DFT results

[PBE+D4] AlCu (space group P21/m), (010) surface, 8.1 Å film: electron work function = 4.19 eV
[r²SCAN] stishovite (silicon dioxide), (110)-oriented surface, 5.9 Å film: CBM depth below vacuum = 3.41 eV; vs lab value: SiO2 (amorphous): electron affinity 0.9 eV (300 K, approximate)
[PET-OMAD-S (machine-learned potential)] ordered Hf₀.₅Ti₀.₅Si₂ (space group Amm2), (010)-oriented surface, 7.2 Å film: E_surf = 2.02 J/m²
[PBEsol] LiTaO₃ (lithium tantalate) (space group Cmcm), (010)-oriented surface, 3.8 Å film: average nearest-neighbor distance ⟨dNN⟩ = 1.888 angstrom, distance between the top and bottom atomic planes of the slab = 2.303 angstrom, minimum nearest-neighbour distance = 1.819 angstrom
[PBE] ordered Hf₀.₅Zr₀.₅O₂ (space group Pc), neutral V_{O} (site 4 of 4), 24-atom cell: mean outward displacement of first-shell atoms from the defect site = 0.011 angstrom, displacement d_max of the most displaced host atom = 0.073 angstrom
[HSE06@PBE] InGaN2 (space group P3m1), (11-20) surface, 6.7 Å film: calculated band gap = 1.79 eV; vs lab value: In0.5Ga0.5N (alloy, wurtzite, P63mc): band gap 1.75 eV (film, 295 K, optical absorption)
[MACE-MPA-0 (machine-learned potential)] ordered Sc₀.₅Ga₀.₅N (space group R3̄m), Mg_{Ga}, 1 in 7: energy of substitution = -1.84 eV
[r²SCAN] Cd₃STe₂ (space group Cm): average distance from S to its 4 nearest neighbors = 2.608 angstrom